orthorhombic ordered Sn₀.₂₅Si₀.₇₅O₂ [Immm] by DFT (r2SCAN) -> volume 8.9 Å³/atom
orthorhombic ordered Sc₀.₅In₀.₅N [Pmc2₁] by Slack's formula on r2SCAN's elastic constants -> lattice thermal conductivity at 300 K by Slack's formula 4.4 W/(m K)
orthorhombic MgGeN₂ by an optimally tuned hybrid with spin-orbit coupling -> calculated band gap 4.68 eV [observed: MgGeN2 (Pna21): band gap 4.28 eV (film, optical transmittance)]
rhombohedral ordered Mg₀.₅Cd₀.₅O [R3̄m] by DFT (r2SCAN) -> density 6.27 g/cm³, energy above competing phases 59 meV/atom, cohesive energy 4.17 eV/atom
PbSe2 [P-3m1] by optB86b-vdW -> density 7.68 g/cm³, energy above competing phases 244 meV/atom, states at Fermi level 0.72 per eV per atom
B3 BeS by DFT (r2SCAN) -> lattice thermal conductivity in its best direction at 300 K by the Boltzmann equation in r2SCAN 149.84 W/(m K)
rhombohedral Sc₃MgRh₄ [R3̄m] by DFT (r2SCAN) -> shear modulus 65 GPa, Young's modulus 169 GPa
Nb₄SiC₃ MAX phase by DFT (r2SCAN) -> plasma energy in r2SCAN 4.19 eV, resistivity at 300 K of a square wire 8 nm wide in r2SCAN 45.1 μΩ cm, phonon-limited resistivity at 77 K by Ziman's formula in r2SCAN 5.72 μΩ cm, Drude lifetime of the electrons at 300 K in r2SCAN 5.5 fs, rise of the phonon-limited resistivity with temperature at 300 K in r2SCAN 0.415 % per K, ratio of the highest to the lowest resistivity by direction in r2SCAN 1.68
thiospinel Ni₂CoS₄ [Fd3̄m] by DFT (r2SCAN) -> largest atomic moment 1.89 μB, magnetisation 0.08 T, size of the spin polarisation at Fermi level 52 %
rhombohedral PbNiF₆ [R3̄] by r2SCAN+U -> formation energy -2.19 eV/atom
tetragonal ZnSe₂ [P4̄2₁m], temperature: 300 by r2SCAN+rVV10 -> lattice thermal conductivity in its best direction at 300 K by the Boltzmann equation in r2SCAN 4.85 W/(m K), mean lattice thermal conductivity with one isotope of each element at 300 K by the Boltzmann equation in r2SCAN 3.83 W/(m K), share of the heat-carrying phonons' scattering that is by four-phonon collisions at 300 K by the Boltzmann equation in r2SCAN 11.8 %, free path beyond which half of the heat is carried at 300 K by the Boltzmann equation in r2SCAN 58.2 nm, lattice thermal conductivity along a at 300 K by the Boltzmann equation in r2SCAN 4.85 W/(m K), lattice thermal conductivity along b at 300 K by the Boltzmann equation in r2SCAN 4.85 W/(m K)
monoclinic CdZn₂Te₃ [Cc] by hybrid DFT (HSE06) -> lattice thermal conductivity along a at 300 K by the Boltzmann equation in HSE06 6.61 W/(m K), lattice thermal conductivity along b at 300 K by the Boltzmann equation in HSE06 5.98 W/(m K), lattice thermal conductivity along c at 300 K by the Boltzmann equation in HSE06 6.44 W/(m K), free path beyond which half of the heat is carried at 300 K by the Boltzmann equation in HSE06 165.4 nm, mean lattice thermal conductivity with one isotope of each element at 300 K by the Boltzmann equation in HSE06 6.50 W/(m K), share of the heat-carrying phonons' scattering that is by four-phonon collisions at 300 K by the Boltzmann equation in HSE06 16.5 %
monoclinic Ga₂Te₅ [C2/m] by r2SCAN, over all directions -> electron effective mass 0.75 m_e
alpha-Zr(101̄1) slab [P6₃/mmc] by DFT (r2SCAN) -> surface energy 1.73 J/m2 [observed: Zr (α (hcp), P63/mmc): mean surface energy 1.9 J/m²]
tetragonal Si₂BP [I4̄2d] by DFT (r2SCAN) -> density 2.68 g/cm³, energy above competing phases 36 meV/atom, cohesive energy 4.93 eV/atom
rhombohedral ordered Hg₀.₈Zn₀.₂S [R3m] by r2SCAN+rVV10 -> volume 24.3 Å³/atom